formula	space group	system	measured	theory	remark	result
Hf2ZrTi2S10	P-3m1	neutral Ti vacancy, 45-atom cell, from the pure elements	-	DFT-LDA	doubtful: it includes the strain energy of another functional's geometry	energy of formation 5.53 eV
Ga2N7Sc5	#12	neutral vacancy on the Ga sublattice, 42-atom simulation cell	-	r2SCAN meta-GGA	-	average displacement of first-nearest-neighbor atoms away from the defect site 0.187 angstrom; maximum host-atom displacement Δr_max 0.257 angstrom
MoPt3Pd3	P63/m	(0001) surface, 4.5 Å film	-	r2SCAN meta-GGA	-	density of states within about 0.2 eV of the Fermi energy 1.119 states/eV per atom
copper(II) metasilicate	#51	Sc dopant on a Cu site, 12.5% Sc-doped	undoped CuSiO3 (dehydrated dioptase, R-3): band gap = 3.52 eV (powder, 300 K, UV-VIS reflectance)	DD-RSH-CAM	not the ground state; doubtful: the moment doesn't fit the electron count, so bands are partly filled on this k-mesh	theoretical maximum gap around the Fermi energy 6.027 eV; theoretical energy gap between occupied and unoccupied states 0.000 eV; cell spin magnetic moment 6.5 μB; maximum spin magnetic moment on a single atom 0.892 μB
In6Ir	#123	Ge dopant on an In site (site 1 of 3), 1 in every 24 substituted	-	r2SCAN meta-GGA	doubtful	energy of substitution 0.31 eV
Ga2P4Sr3	#15	Hg dopant on a Ga site, 1 in every 8 substituted	-	vdW-DF3-opt1	doubtful: it includes the strain energy of another functional's geometry	energy of substitution 1.55 eV
La3N3Ni2P2	#139	neutral vacancy on the N sublattice (next to 6 La), 50-atom simulation cell	-	r2SCAN+rVV10	-	density of states within about 0.4 eV of the Fermi energy 0.271 states/eV per atom; spin polarisation near the Fermi level -3.56 %; cell spin magnetic moment 0.991 μB; maximum spin magnetic moment on a single atom 0.034 μB
Hf2B3C	Imm2	-	-	r2SCAN meta-GGA	-	theoretical energy gap 0.00 eV